Computed values

At the hybrid DFT (HSE06) level, cubic spinel CuIn5S8 shows a computed band gap of 1.16 eV. As measured, CuIn5S8 (alloy, Fd-3m) has a band gap of 1.5 eV (optical gap).

According to hybrid DFT (HSE06), Rb4S4Sn [P-43n, no. 218] has a computed band gap of 3.59 eV.

According to hybrid DFT (HSE06), Ca3MgSe4 [Pm-3m, no. 221] has a computed band gap of 2.04 eV.

At the hybrid DFT (HSE06) level, As2Be2Mg [P-3m1, no. 164] shows a computed band gap of 0.95 eV.

At the hybrid DFT (HSE06) level, Ca5N5Ta [Pbcm, no. 57] shows a computed band gap of 2.51 eV.

At the hybrid DFT (HSE06) level, AgZn2F5 [C2/m] shows a computed band gap of 3.36 eV.

At the G0W0 with spin-orbit coupling level, O8Si3Zn2 [P4332, no. 212] shows a computed band gap of 7.27 eV.

At the DD-r2SCANH with spin-orbit coupling level, ordered Mg0.5Zn0.5Te [P-4m2, no. 115] shows a computed band gap of 2.72 eV.